Computed values

CoCu$_4$Zr (F-43m) was studied in EAM (force field), where its v$_L$ (polycrystal) equals 4.988 km/s, its transverse sound velocity v$_t$ of the polycrystalline aggregate equals 2.520 km/s and its θ$_D$ from the mean sound velocity equals 359.9 K. Experimentally, AlGeMn (P4/nmm) has a band gap of 0 eV (metallic, no gap). Within rev-vdW-DF2+SOC, Cu2Sb-type AlGeMn is found to have a calculated band gap of 0.00 eV. Within MS0, SSeSn (Pm) (remark: doubtful: it includes the strain energy of another functional's geometry) is found to have a ΔE$_f$ of -0.37 eV/atom. ordered Ta$_{0.5}$Nb$_{0.5}$Mo (Pmmm) was studied in HSE06, where its calculated band gap equals 0.00 eV. InRu$_2$Y$_3$ (P4/mmm) (+2% uniaxial strain along [100], other dimensions held) was studied in r2SCAN, where its nearest-neighbor distance averaged over all atoms equals 3.006 Å, its smallest first-neighbour distance of yttrium equals 2.929 Å and its distance from yttrium to the furthest atom in its first coordination sphere equals 3.535 Å. ordered Hf$_{0.5}$Zr$_{0.5}$W$_2$ (F-43m) (on the lattice of HfZrCo4) was studied in HSE06, where its calculated band gap equals 0.00 eV. Mo$_2$NbO$_6$Ti (R3) was studied in PET-OMat-S (machine-learned potential) (remark: doubtful: it relaxed to a cell whose proportions differ from the given one's by over 8%), where its minimum optical phonon frequency ω$_{min}$ at the Γ point (imaginary modes negative) equals 138.1 cm-1. Within PBEsol, Hg$_6$PbS$_8$Zn (Pm) is found to have a ΔE$_f$ of -0.25 eV/atom.